Simulation summary

Task: estimate the DFT-r2SCAN result for a (010) slab of copper germanium selenide (space group Cc) (thickness t = 11.9 Å).
Answer: electron affinity χ 4.6 eV

Task: estimate the DFT-r2SCAN result for a (100) slab of t-zirconium(IV) oxide (thickness t = 14.3 Å) (remark: doubtful: the cells may differ in a second way, such as a distortion that only some of them made, so their differences needn't come from the stated change).
Answer: electron affinity χ 2.0 eV
Experimentally, ZrO2 (phase not stated) has an electron affinity of 2.4 eV.

Q: What does WC give for a (001) slab of rock-salt calcium monotelluride (thickness t = 12.6 Å)?
A: The electron affinity χ is 2.8 eV.
Experimentally, CaTe (Fm-3m) has an electron affinity of 3.53 eV (temperature dependence of conductivity and thermionic emission).

Q: What does HSE06@PBE give for a (100) slab of zinc tin trioxide (space group C2/m) (thickness t = 12.6 Å)?
A: The electron affinity χ is 5.4 eV.

Task: estimate the PBEsol+D3(BJ) result for a (110) slab of rock-salt zinc monoxide (space group Fm3̄m) (thickness t = 9.0 Å).
Answer: electron affinity χ 4.8 eV
In the lab, ZnO (P63mc) shows an electron affinity of 4.3 eV (quoted as conduction band energy).

Task: estimate the r2SCAN+rVV10 result for a 2D sheet of Pt₂SSe₃ (space group P2/m) (layer count 1).
Answer: electron affinity χ 4.7 eV

Q: What does DFT-PBEsol give for a 2D sheet of B₂NP?
A: The electron affinity χ is 3.2 eV.

Task: estimate the PBE+D3(BJ) result for a 2D sheet of Bi₂MnSe₂Te₂ (space group R3̄m) (layer count 1).
Answer: electron affinity χ 3.8 eV

Task: estimate the PBE+D3 result for a 2D sheet of ClCuTe₂ (space group P2₁/c) (layer count 1).
Answer: electron affinity χ 4.0 eV

Q: What does DFT-HSE06 give for the (001) surface of rutile TiO2 (space group P42/mnm) (4.4 Å film)?
A: The electron affinity χ is 3.3 eV.
As measured, TiO2 (rutile, P42/mnm) has an electron affinity of 3.9 eV (approximate).

Task: estimate the DFT-r2SCAN result for a 2D sheet of bismuth sulphide.
Answer: electron affinity χ 4.3 eV

Q: What does DFT-PBEsol give for a (010) slab of MgO₂Zn (space group C2/m) (thickness t = 7.6 Å)?
A: The electron affinity χ is 4.1 eV.

Q: What does revPBE+D3(BJ) give for a (010) slab of As₂BaZn₂ (space group Pnma) (thickness t = 4.2 Å)?
A: The electron affinity χ is 2.7 eV.

Q: What does DFT-PBEsol give for the (11-20) surface of hexagonal La2O3 (space group P-3m1) (5.9 Å film)?
A: The electron affinity χ is 1.3 eV.
Experiment gives La2O3 (P-3m1) an electron affinity of 1.9 eV.

Task: estimate the optB88-vdW result for a 2D sheet of diniobium pentoxide (space group P2₁/m) (2-layer slab).
Answer: electron affinity χ 7.0 eV
Measurements on Nb2O5 (phase not stated) find an electron affinity of 4.25 eV (from conduction band minimum versus vacuum).

Task: estimate the DFT-PBE result for a (112̄0) slab of AlN₂Sc (space group P3m1) (thickness t = 6.7 Å).
Answer: electron affinity χ 2.2 eV